Compound  Space group  Theory  Volume [A^3/atom]  experimental value
K2B4O5(OH)4·H2O  P-1  r2SCAN  10  volume = 10.28 Å³/atom (diffraction)
Cs6AtBr5  C2/m  r²SCAN+rVV10  49  -
CePtSbH  P3m1  r2SCAN  19  -
La2Ni12P7  P-6  r2SCAN  13  -
Sc4Ag2ZnIn  R-3m  r2SCAN  20  -
TlVBr2F  P4/mmm  r²SCAN+U+rVV10  23  -
Hf2Zr3In  Pmc21  r2SCAN  23  -
ordered Ba0.5Sr0.5F2  R-3m  r2SCAN  18  -
La6NTe5  C2/m  r²SCAN+rVV10  31  -
KGdZnS3  Cmcm  r²SCAN+rVV10  24  -
Li3Mn2NpSe6  C2/m  r2SCAN  21  -
CaGaO2Br  C2/m  r2SCAN  17  -